- (100) TiO₂-II surface, 9.1 Å thick film: DFT-LDA calculated bandgap 2.40 eV; vs lab value: TiO2 (Pbcn): optical gap 3.18 eV (nanostructure, roughly, taken as an indirect gap, at an unstated temperature, by EELS and diffuse reflectance, on a nanocrystalline powder)
- CdZn2S3 (R3): GGA-PBE lattice parameter along the a axis 6.857 Å, unit-cell parameter c 19.50 Å
- intermetallic NiAuSn₂ (P3̄m1): GGA-PBE lattice parameter along the a axis 4.179 Å, unit-cell parameter c 5.349 Å, volumetric mass density 10.12 g/cm³, mean distance to the closest neighbouring atom 2.667 Å, separation of the closest pair of atoms 2.665 Å; vs lab value: a = 4.124, c = 5.292 Å (single crystal, X-ray diffraction)
- Pb2P2S7 (C2), (001) surface, 14.6 Å film: PW91 EA 4.00 eV
- SrCl₂ (strontium chloride) (Pnnm), (010) face, 10.0 Å thick film: HSE06@PBE calculated Eg^dir 6.424 eV; vs lab value: bulk SrCl2 (Fm-3m): band gap 7.5 eV
- HfSi, (100) film, about 10 Å thick, with Pt for the outermost Hf: r²SCAN WF 4.90 eV
- Rh, (111)-oriented slab, approximately 11 Å thick, with Au on the outermost Rh sites: RPBE electronic density of states near the Fermi level (within about 0.2 eV) 1.204 states/eV per atom
- Na₂Cu₂TeO₆ (C2/m), Ta-on-Te substitution, 1 in every 4 substituted: r²SCAN (remark: doubtful: it includes the strain energy of another functional's geometry) substitution energy -5.36 eV